{"formula": "Nb2Mg4O9", "sg": "#176", "xc": "HSE", "volume [Å³ per atom]": 11, "measured": "Nb2Mg4O9 (P-3c1): volume = 10.79 Å³/atom (diffraction)"}
{"formula": "Li5HCl4", "sg": "I4/mmm", "case": "+1% uniaxial strain along [110]", "xc": "SevenNet-0+D3(BJ) (machine-learned potential)", "volume [Å³ per atom]": 15}
{"formula": "IrLiSe2", "sg": "#164", "case": "at 4 GPa", "xc": "GGA-PBEsol", "volume [Å³ per atom]": 17}
{"formula": "WYF6", "sg": "#225", "xc": "GGA-PBEsol", "volume [Å³ per atom]": 18}
{"formula": "Pd2PtCo", "sg": "#119", "xc": "HSE", "volume [Å³ per atom]": 15}
{"formula": "AgTlMnTe2", "sg": "F222", "case": "at 2 GPa", "xc": "GGA-PBEsol", "volume [Å³ per atom]": 25}
{"formula": "AlCsS2", "sg": "#15", "case": "-0.75% uniaxial strain along [010]", "xc": "PET-OMAD-S (machine-learned potential)", "volume [Å³ per atom]": 30}
{"formula": "L10 CuAu", "sg": "#123", "case": "-1.5% biaxial strain in the (100) plane", "xc": "MACE-MPA-0 (machine-learned potential)", "volume [Å³ per atom]": 15, "measured": "unstrained CuAu (P4/mmm): volume = 14.39 Å³/atom (diffraction)"}
{"formula": "Cu3Ni2", "sg": "#71", "case": "+2% biaxial strain in the (100) plane", "xc": "MACE-MPA-0 (machine-learned potential)", "volume [Å³ per atom]": 12}
{"formula": "Nb4Cu3", "sg": "P6/mmm", "xc": "HISS", "volume [Å³ per atom]": 15}
{"formula": "BiRh3Mn2", "sg": "#164", "xc": "r²SCAN", "volume [Å³ per atom]": 16}
{"formula": "Nb4P5", "sg": "#87", "xc": "r²SCAN", "volume [Å³ per atom]": 17}